- CaP₄ (P2₁/c, #14), (010) surface plane, 12.9 Å film: HISS calculated VBM–CBM gap 1.61 eV
- Zr₃Au₂Zn₄, (001)-oriented film, about 14 Å thick ({10-11} on the underlying hexagonal axes), with Hg for the outermost Zn: hybrid DFT (HSE06) calculated VBM–CBM gap 0.00 eV
- Cs₂AgIrCl₆ (Fm3̄m, #225): DFT (r2SCAN) calculated VBM–CBM gap 1.05 eV
- InGa₂N₂As (Imm2, #44), (100) surface plane, 6.9 Å film: hybrid DFT (HSE06) (remark: doubtful) calculated VBM–CBM gap 0.30 eV
- Nb₂VW (Fm3̄m, #225), (110) surface plane, 9.0 Å film: HSE12s+SOC calculated VBM–CBM gap 0.00 eV
- Hf3NbN4 (R-3m), (11-20) surface, 4.7 Å film: hybrid DFT (HSE06) calculated VBM–CBM gap 0.00 eV
- NbAlC (P4/nmm, #129): BLYP calculated VBM–CBM gap 0.00 eV
- MgY₂Sc (P4/mmm, #123), (110) surface plane, 5.0 Å film: hybrid DFT (HSE06) calculated VBM–CBM gap 0.00 eV
- Ti4Ag3 (I4/mmm), (110) surface, 6.1 Å film: DFT (r2SCAN) calculated VBM–CBM gap 0.00 eV
- V2MoAu (P4/nmm), (100) surface, 9.2 Å film: HSE03 calculated VBM–CBM gap 0.00 eV
- BeAg2SiTe4 (I-4): hybrid DFT (HSE06) calculated VBM–CBM gap 1.81 eV
- NiAuSn₆ (R3̄, #148), (101̄0) surface plane, 5.5 Å film: hybrid DFT (HSE06) calculated VBM–CBM gap 0.00 eV
- VW (P4/nmm), (001) surface, 12.2 Å film: hybrid DFT (HSE06) calculated VBM–CBM gap 0.00 eV
- Hf₂ZnC, (101̄0)-oriented film, about 8 Å thick (on the ordered crystal's own axes): vdW-DF3-opt1 calculated VBM–CBM gap 0.00 eV
- ullmannite-type IrSbSe (P2₁3, #198): revM11 calculated VBM–CBM gap 6.79 eV
- Ni₃Al₂ (Fdd2, #43), (100) surface plane, 4.2 Å film: SOGGA calculated VBM–CBM gap 0.00 eV
- SrMnTeO6 (P312): HSE12 calculated VBM–CBM gap 4.57 eV
- CdGeTeO6 (P312): hybrid DFT (HSE06) calculated VBM–CBM gap 3.87 eV
- Ti₂VSe₆ (C2/m, #12), nanosheet, 1 layer: optB88-vdW calculated VBM–CBM gap 0.00 eV
- NbNi₂Al (P4/mmm, #123): HISS calculated VBM–CBM gap 0.00 eV; vs measured: NbNi2Al (Fm-3m): band gap = 0 eV (a metal, no gap)
- Y₅SnS₄ (I4/m, #87), (001) surface plane, 11.2 Å film: HSE12s calculated VBM–CBM gap 0.00 eV
- Hf₄TiN₄ (I4/m, #87): TM calculated VBM–CBM gap 0.00 eV
- Be₂HgZnSe₄ (Cm, #8), (010) surface plane, 3.9 Å film: hybrid DFT (HSE06) calculated VBM–CBM gap 3.47 eV
- Sc₆In₂N (Fm3̄m, #225): hybrid DFT (HSE06) calculated VBM–CBM gap 0.00 eV